{"formula": "GaTe", "case": "sheet", "xc": "PBEsol+D3", "theoretical VBM–CBM gap [eV]": 1.57}
{"formula": "Ni4GeSi3", "sg": "Pm, monoclinic", "case": "ε = +2% along [010], all other strain components zero", "xc": "PBEsol", "average nearest-neighbor distance ⟨dNN⟩ [angstrom]": 2.287, "shortest Ge–neighbor distance in the first coordination shell [angstrom]": 2.333, "first-shell Ge bond distance (max.) [angstrom]": 2.761}
{"formula": "ZnHg4S5", "sg": "I-4m2, tetragonal", "xc": "PBEsol", "cell volume per atom [Å3/atom]": 24.0}
{"formula": "wurtzite BeTe", "xc": "PBEsol", "theoretical VBM–CBM gap [eV]": 2.10, "measured": "BeTe (zincblende, F-43m): band gap 2.7 eV"}
{"formula": "HfZrO4", "sg": "P-4m2, tetragonal", "case": "biaxially strained by +1% in the (001) plane", "xc": "PBEsol", "cell volume per atom [Å3/atom]": 11.1}
{"formula": "Sc2PI3", "sg": "P4/mmm, tetragonal", "xc": "MACE-MPA-0 (machine-learned potential)", "heat of formation [eV/atom]": -0.94}
{"formula": "Sn2Ge7Si", "sg": "R3m, rhombohedral", "xc": "MACE-MPA-0 (machine-learned potential)", "lowest q = 0 optical phonon frequency ν_opt (minus sign if imaginary) [1/cm]": 33.41}
{"formula": "Al2PAs", "sg": "Pmn21, orthorhombic", "xc": "GFN1-xTB (tight binding)", "cell volume per atom [Å3/atom]": 21.5}
{"formula": "Mo2C", "sg": "Pbcn", "xc": "PBEsol", "mean density of states in a window of roughly ±0.4 eV centred on EF [states/eV per atom]": 0.564}
{"formula": "Hg2AsCl", "sg": "P3m1, trigonal", "case": "in the Cd2AsCl lattice", "xc": "PBE", "remark": "without LO-TO splitting", "highest optical phonon frequency at Γ [1/cm]": 185}
{"formula": "AgGaSeS", "sg": "I212121, orthorhombic", "case": "under biaxial strain of -3% in the (001) plane, other dimensions fixed", "xc": "r2SCAN", "average nearest-neighbor distance ⟨dNN⟩ [angstrom]": 2.342, "shortest S–neighbor distance in the first coordination shell [angstrom]": 2.266, "first-shell S bond distance (max.) [angstrom]": 2.468}
{"formula": "GeSiO4", "sg": "C2221, orthorhombic", "case": "applied [010]–[100] shear of +3.6%", "xc": "PBE", "electron effective mass m* [m_0]": 0.54}
{"formula": "Ti4FeS8", "sg": "C2/m, monoclinic", "xc": "r2SCAN", "shortest Ti–neighbor distance in the first coordination shell [angstrom]": 2.377, "first-shell Ti bond distance (max.) [angstrom]": 2.466}
{"formula": "AlN", "case": "under uniaxial strain of +1% in the [11-20] direction", "xc": "GW (G₀W₀@PBE)", "theoretical VBM–CBM gap [eV]": 5.42, "measured": "unstrained AlN (2H, P63mc): band gap 6.2 eV (300 K)"}
{"formula": "Al3N2Sb", "sg": "P3m1, trigonal", "xc": "vdW-DF-cx", "mean density of states in a window of roughly ±0.2 eV centred on EF [states/eV per atom]": 0.203}
{"formula": "ScInGaN3", "sg": "P3m1, trigonal", "xc": "WC", "electron effective mass m* [m_0]": 0.37}